- CoRhMnSi in #216: HSE06 hybrid DFT calculated bandgap energy 0.00 eV
- AuAgRh$_2$Ba$_4$N$_2$ in #123, ordered, space group P4/mmm, 0% unlike pairs: HSE06 hybrid DFT calculated bandgap energy 0.00 eV
- Ni$_4$Zr$_3$Ge$_2$Si$_2$ in #71, biaxially strained by +1% in the (010) plane: HSE06 hybrid DFT calculated bandgap energy 0.00 eV
- NiCo2Si2 in Pmma: DFT-LDA calculated bandgap energy 0.00 eV
- GaAl2As3 in P3m1, +1.2% biaxial strain in the (0001) plane: optB88-vdW calculated bandgap energy 0.91 eV
- Sr2LuInTe4 in Cmmm, P2/m order with 62% unlike pairs: HSE06 hybrid DFT calculated bandgap energy 1.59 eV
- Ga$_2$Au$_2$ZrMg$_2$ in #166: LAK calculated bandgap energy 0.00 eV
- TiNiAl2 in P4/mmm: r2SCAN meta-GGA calculated bandgap energy 0.00 eV
- rocksalt SrO in #225: DFT-LDA calculated bandgap energy 3.18 eV; vs measured: band gap 5.7 eV
- Cu$_2$MgSiSSe$_3$ in #8, biaxially strained by -1.6% in the (001) plane: WC calculated bandgap energy 1.16 eV
- FeCo8 in I4/mmm, +1.6% uniaxial strain along [100], other dimensions held: DFT (PBEsol) calculated bandgap energy 0.00 eV
- VTe$_2$ in #186, biaxially strained by +1.5% in the (0001) plane: PBEsol+DMFT calculated bandgap energy 0.00 eV
- ordered RbTa$_{0.5}$Nb$_{0.5}$O$_3$ in #44, [010], [100] shear strain component = +3.38%: GLLB-SC calculated bandgap energy 4.72 eV
- Au2HgSnSSe3 in Cm: r2SCAN meta-GGA calculated bandgap energy 0.50 eV
- InCuSc$_2$O$_5$ in #156, under 3 GPa: MS1 calculated bandgap energy 0.00 eV
- C$_3$H$_6$O in #14: PBE0-1/3 calculated bandgap energy 7.00 eV